When LaLuO3 (Pnma) is measured, the optical gap is 5.6 eV (at an unstated temperature, on a single crystal). When lanthanum lutetium oxide (LaLuO₃) (C2/m) (uniaxially strained by +0.75% along [010]) is calculated with PBE, the computed band gap is 3.9 eV.
We ran optB88-vdW on L10 TiGa (P4/mmm) and found that its computed band gap is 0.0 eV.
We ran GW (G0W0 from PBE) on ScGeBi₃Se₇ (P3m1) (+5.4% [0001]/[112̄0] shear strain) and found that its computed band gap is 0.9 eV.
When SnGeO4 (Cmmm) (+1.2% uniaxial strain along [010]) is calculated with HSE06@PBE, the computed band gap is 2.7 eV.
When Al3GaSb2As2 (Cmm2) (+3.6% biaxial strain in the (001) plane, other dimensions held) is calculated with SCAN, the computed band gap is 0.5 eV.
In the lab, unstrained KSbS2 (C2/c) shows a band gap of 1.67 eV (polycrystal, 300 K, database entry flagged as not calculated). We ran r²SCAN on KSbS₂ (C2/c) (+3.38% [001]/[010] shear strain) and found that its computed band gap is 1.8 eV.
Measurements on AgGaSSe (alloy, I-42d) find a band gap of 2.33 eV (nanostructure, UV-vis absorption edge extrapolation). We ran optB88-vdW on AgGaSSe (P3m1) (using the InGaSSe cell parameters) and found that its computed band gap is 0.0 eV.
We ran PBEsol on BaSrZrTiO₆ (F4̄3m) and found that its computed band gap is 2.4 eV.